At the DFT-PBE level, a (101) slab of bismuth oxytelluride (I4/mmm, no. 139) (11.4 Å film) shows a computed band gap Eg of 0.61 eV.
According to revPBE, the (0001) surface of α-Ga2O3 (R-3c) (4.5 Å film) has an ionization potential (IP) of 6.04 eV.
At the DFT-PBE level, lutetium niobate (P2₁, no. 4) shows a density ρ of 7.791 g cm⁻³, an avg. NN distance rNN of 2.018 Å, a lattice constant a of 5.173 Å, a unit-cell parameter b of 5.168 Å, a c of 5.360 Å and a cell angle beta (conventional cell) of 99.21 °.
At the HSE06@PBE level, a (112̄0) slab of Li₂BiNbO₆ (R3̄, no. 148) (10.3 Å film) shows an ionization potential (IP) of 8.37 eV.
At the PET-OMAD-S (machine-learned potential) level, vanadium dioxide(R) shows a V/N of 9.5 Å3/atom. In the lab, VO2 (P42/mnm) shows a volume of 9.77 Å³/atom (diffraction).
At the rev-vdW-DF2 level, Nb₂W₂Se₅Te₃ (P3m1, no. 156) shows a density of states N(E) averaged over approximately EF ± 0.4 eV of 0.436 states/eV per atom.
According to DFT-HSE06, the neutral point defect V_S (site 2 of 2) in Mg₂SnS₃ (Immm, no. 71) (30-atom cell) has a computed widest gap in the density of states around EF of 0.696 eV and a computed energy of the lowest unoccupied state relative to the highest occupied state of 0.696 eV.
According to PW91, Zn2BVAs4 (I-4) (remark: doubtful: it includes the strain energy of another functional's geometry) has a ΔHf of 0.09 eV per atom.
According to DFT-r2SCAN, a (110) slab of B2 HfRu (11.3 Å film) has a work function φ of 4.42 eV.
At the DFT-PBEsol level, CsCl-type LiAg (Pm3̄m, no. 221) shows a lattice constant a of 3.107 Å, a density ρ of 6.356 g cm⁻³, an avg. NN distance rNN of 2.691 Å and an average bond length from Li to its 8 closest atoms of 2.691 Å. In experiments on LiAg (Pm-3m), a = 3.174 Å (cubic) and the density is 5.99 g/cm³ (CsCl type).
At the SCAN level, zinc-blende SiGe (F-43m) shows a V/N of 21.1 Å3/atom.
According to HSE06@PBE, a (112̄0)-oriented film of ordered Cd₀.₂₅Zn₀.₇₅S (about 8 Å thick (on the ordered crystal's own axes), with Te for the outermost S) has a computed minimum direct band gap of 3.198 eV.
According to PET-MAD-S 1.6+D3(BJ) (machine-learned potential), MgZn₄S₄Se (R3m, no. 160) has an elastic modulus C44 of 22.35 GPa.
At the HSE06@PBE level, the neutral point defect V_O (next to 2 Zr) in ordered Hf₀.₅Zr₀.₅O₂ (P4̄m2, no. 115) (48-atom cell) shows a computed widest gap in the density of states around EF of 3.608 eV and a computed energy of the lowest unoccupied state relative to the highest occupied state of 2.095 eV.
According to DFT (LDA), a (112̄0) slab of FeNiAs₄ (R3̄m, no. 166) (4.1 Å film) (remark: doubtful) has a density of states N(E) averaged over approximately EF ± 0.2 eV of 0.800 states/eV per atom.
According to PW91, a (001) slab of pyrite-type osmium diselenide (11.9 Å film) has an ionization potential (IP) of 4.80 eV.
According to DFT (LDA), copper iodide (P4/nmm, no. 129) has an electron effective mass of 0.20 m_0. Experimentally, CuI (F-43m) has an electron mass of 0.33 m_e (weighted average over directions).
According to DFT-PBEsol, a (010) slab of Pb₃GeSn₂ (Imm2, no. 44) (20.9 Å film) has an avg. NN distance rNN of 2.793 Å, a height difference between the highest and lowest nuclei in the film of 19.22 Å and a smallest interatomic separation of 2.706 Å.
At the PET-OMat-S (machine-learned potential) level, the neutral point defect In_Al in InAlPSb (P3m1, no. 156) (36-atom cell, from the pure elements) shows an E_form of 0.46 eV.
At the DFT-PBE level, the neutral point defect V_Al (next to 3 As and 1 P) in Al₃PAs₂ (Imm2, no. 44) (30-atom cell) (remark: doubtful: the moment doesn't fit the electron count, so bands are partly filled on this k-mesh) shows a M_tot per cell of 1.239 μ_B and a highest spin moment of any atom of 0.196 μ_B.
At the DFT-r2SCAN level, the neutral point defect Xeᵢ in silver(I) arsenate (P4̄3n, no. 218) (32-atom cell) shows a density of states N(E) averaged over approximately EF ± 0.4 eV of 0.080 states/eV per atom.
According to MS2, ThSc₃As₄ (Pm3̄m, no. 221) has a density of states N(E) averaged over approximately EF ± 0.4 eV of 0.278 states/eV per atom.
At the DFT-r2SCAN level, ordered PtGe₀.₅Si₀.₅ (Pmc2₁, no. 26) (remark: doubtful: it includes the strain energy of another functional's geometry) shows a ΔHf of -0.56 eV per atom.
According to DFT-PBEsol, a (112̄0) slab of Co₂GaAl₂ (P3m1, no. 156) (6.0 Å film) has a work function φ of 4.77 eV.